First-principles data

At the PBEsol+SOC level, K2CuIrH6 (#164) shows a cell volume per atom of 13.6 Å³/atom. According to PET-OMat-S+D3(BJ) (machine-learned potential), delafossite CuAlO2 (R-3m) has a cell volume per atom of 9.9 Å³/atom. Experimentally, CuAlO2 (R-3m) has a volume of 10.04 Å³/atom (diffraction).